[MACE-MPA-0+D3(BJ) (machine-learned potential)] KNaEuNbO5 (space group P4/nmm), (100)-oriented surface, 5.6 Å film: γ_surf = 0.95 J/m2
[PET-OMat-S (machine-learned potential)] PtPd3Te8 (space group P-3m1): formation enthalpy = -0.37 eV atom⁻¹
[r²SCAN] zinc diarsenide (ZnAs2) (space group P21/c), As-site Mn (site 3 of 4), 1 in 16: calculated largest spacing between adjacent energy levels near the Fermi level = 0.429 eV, calculated ε(lowest unoccupied) − ε(highest occupied) = 0.429 eV [expt.: undoped ZnAs2 (P21/c): band gap = 0.98 eV (300 K, exciton line in transmission plus binding energy)]
[HSE06] BaHfAs2 (space group P63/mmc), (11-20)-oriented surface, 8.0 Å film: conduction band minimum below the vacuum level = 2.80 eV
[HSE06] RuNi5 (space group Pmmn), (010)-oriented surface, 11.2 Å film: net magnetization = 1.06 μB per atom
[HSE06+D3(BJ)] Sb2Se2Te (space group R-3m), Se-site As, 1 in 14: calculated ε(lowest unoccupied) − ε(highest occupied) = 0.000 eV
[r2SCAN+D3(BJ)] Y3O (space group P6322), neutral N interstitial, 24-atom cell: density of states within about 0.4 eV of the Fermi energy = 1.045 states/eV per atom
[PBEsol] NbWSi2C4 (space group P3m1), (11-20)-oriented surface, 7.8 Å film: work function = 4.31 eV
[PBEsol] YAl (space group Pm-3m), (110)-oriented surface, 10.1 Å film: calculated Eg = 0.00 eV
[PBEsol+DMFT] Ti2FeCoSb2 (space group R3m): largest persistent d-electron local moment in the paramagnet = 0.929 Bohr magnetons, max. d-shell μ_inst = 1.851 Bohr magnetons
[TM] Ag4Cu3 (space group C2/m), (110)-oriented surface, 10.9 Å film: density of states within about 0.2 eV of the Fermi energy = 0.299 states/eV per atom
[PET-OMat-S (machine-learned potential)] Ni3Pd3C2 (space group C2): formation enthalpy = 0.13 eV atom⁻¹
[PBEsol] AlMgZnSbO6 (space group R3): transverse sound velocity vt of the polycrystalline aggregate = 4.218 km/s, Debye temperature from elastic wave velocities = 647.2 K
[PBEsol] Sr2SbSnAs (space group P-1), neutral Sb vacancy defect, 30-atom cell, from the pure elements: energy of formation = 1.36 eV
[PET-OMAD-S (machine-learned potential)] InGa2PSb2 (space group Cm), (010)-oriented surface, 4.2 Å film: γ_surf = 0.45 J/m2
[MS2] ordered AlP0.25As0.75 (space group Pm), neutral As self-interstitial, 32-atom cell: total magnetic moment per cell = 1 Bohr magnetons, largest single-site spin moment (m_max) = 0.155 Bohr magnetons